DFT results

DFT-PBEsol predicts that the FeB (001) surface (Cmcm) (thickness t = 8.9 Å) has a density of states within about 0.2 eV of the Fermi level of 0.779 states/eV per atom, a spin polarisation near the Fermi level of -52.44 % and a largest spin moment on one atom of 1.652 μB. SevenNet-0 (machine-learned potential) gives NbMoS4 (Cm) (remark: doubtful: it includes the strain energy of another functional's geometry) a formation energy of -0.94 eV/atom. DFT (LDA) predicts that the (001) surface of AlN (Fm-3m) (12.2 Å film) has a surface energy of 1.67 J/m2. vdW-DF-C09 gives fluorite-type LuH2 (Fm-3m) a density of states within about 0.4 eV of the Fermi level of 0.194 states/eV per atom. DFT (LDA) gives the Br_S defect (site 2 of 3) in ZrTi2S6 (P-3m1) (doped with 4.17% bromine) a computed gap between filled and empty levels of 0.000 eV. PBE+D3(BJ) predicts that an ultrathin sheet of HfPtSe2Te2 (Pm) (1 ML) has a mean distance to the nearest neighbour of 2.623 Å, a height between the outermost atoms of 3.675 Å, a lattice constant a of 3.786 Å and a lattice constant b of 6.271 Å. DFT-r2SCAN gives hexagonal Ta2N (P-31m) a formation energy of -1.03 eV/atom. Measurements on Ta2N (P-31m) find a formation enthalpy of -270.7 kJ/mol (298.15 K, combustion bomb calorimetry). DFT-PBE predicts that TiWAl6 (P4/mmm) has a lattice constant a of 3.820 Å and a lattice constant c of 8.459 Å. MACE-MPA-0+D3(BJ) (machine-learned potential) predicts that NaSbTeSe (P2/m) has a volume of 27.8 Å³/atom. Stillinger-Weber (force field) gives hawleyite (CdS) a shear modulus (Hill average) of 41.66 GPa, a Young's modulus (Hill average) of 101.8 GPa, an elastic constant C11 of 108.0 GPa, an elastic constant C12 of 37.56 GPa, an elastic constant C44 of 46.58 GPa and a Poisson's ratio (Hill average) of 0.222. In experiments on CdS (P63mc), the Poisson's ratio is 0.364 (isotropic average of measured elastic constants). In experiments on CdS (hexagonal, P63mc), the shear modulus is 15 GPa (polycrystal, 293 K) and the Young's modulus is 42 GPa (293 K, polycrystal average from single-crystal data). SCAN predicts that Ga2HfMoO8 (Cm) has a mean electron effective mass of 2.16 m_e. DFT-PBEsol predicts that the B2 NiAl (110) surface (Pm-3m) (thickness t = 14.2 Å) has a surface energy of 1.81 J/m2. r²SCAN+SOC predicts that the Cu_Sn^{0} defect in Cu3Sn (P63/mmc) (24-site supercell) has a density of states within about 0.4 eV of the Fermi level of 0.284 states/eV per atom. optB86b-vdW predicts that an ultrathin sheet of ordered W0.5Mo0.5Se1.5Te0.5 (remark: doubtful) has an ionization energy of 5.48 eV. AM05 predicts that the ordered AlP0.25As0.5Sb0.25 (11-20) surface (R3m) (thickness t = 4.1 Å) has an ionization energy of 5.40 eV. PBEsol+D3(BJ) gives GaB6As (C2) a density of states within about 0.4 eV of the Fermi level of 0.134 states/eV per atom. PBE+D3(BJ) predicts that ordered Ga0.8Al0.2P0.8As0.2 (Imm2) has a hole mass (harmonic mean over directions) of 0.214 m_e. DFT-PBE gives B substituting for Si in Si2GeO6 (C2) (1 in 8) a net spin moment of the cell of 1 μB and a largest spin moment on one atom of 0.181 μB. DFT-PBE predicts that W3Fe3Ge2 (Pmmm) has a volume of 14.0 Å³/atom. PBE+D3 predicts that the Ag_Na^{0} defect in ordered Li0.5Na0.5AgO (C2/c) (24-site supercell) has a computed widest gap near the Fermi level of 0.953 eV and a computed gap between filled and empty levels of 0.953 eV. DFT (LDA) predicts that the AuPdZn2 (110) surface (Fm-3m) (thickness t = 8.8 Å) (remark: doubtful: it includes the strain energy of another functional's geometry) has a surface energy of 1.68 J/m2. PET-OMAD-S (machine-learned potential) gives the ordered Ga0.5Al0.5N (100) surface (Pmn21) (thickness t = 4.8 Å) a surface energy of 2.15 J/m2. DFT-r2SCAN gives the Bi_Sn defect in ordered Sn0.25Si0.75 (C2/m) (site fraction 1/8) a density of states within about 0.4 eV of the Fermi level of 0.197 states/eV per atom. DFT-PBEsol gives the N_i^{0} defect in ordered Ta0.5Nb0.5C (R-3m) (28-atom supercell, referenced to the pure elements) a formation energy of 3.58 eV. DFT-PBEsol gives the Fe2Ni (110) surface (I4/mmm) (thickness t = 8.6 Å) a surface energy of 2.76 J/m2. vdW-DF-cx predicts that the wolframite-type ZnWO4 (010) surface (thickness t = 11.6 Å) has an electron affinity of 4.23 eV. PW91 predicts that the MoRu (11-20) surface (P-6m2) (thickness t = 9.7 Å) has a density of states within about 0.2 eV of the Fermi level of 1.066 states/eV per atom. DFT (LDA) gives the AlTaO4 (110) surface (I41md) (thickness t = 9.2 Å) (remark: doubtful: it includes the strain energy of another functional's geometry) a surface energy of 1.49 J/m2. MACE-MPA-0 (machine-learned potential) predicts that Fe2B (I4/mcm) has a formation energy of -0.30 eV/atom. In the lab, Fe2B (I4/mcm) shows a formation enthalpy of -71 kJ/mol. HSE06@PBE predicts that the K2RbCl3 (110) surface (I4/mmm) (thickness t = 6.3 Å) has a computed band gap of 6.10 eV. HSE03 gives the In3NAs2 (100) surface (Imm2) (thickness t = 4.0 Å) a computed band gap of 2.12 eV. HSE06@PBE predicts that the ZnO (10-10) surface (thickness t = 5.7 Å) has an electron affinity of 4.44 eV. Measurements on it find an electron affinity of 4.6 eV (single crystal, (10-10) face, sputtered and annealed, extrapolated to time zero after annealing, ARUPS).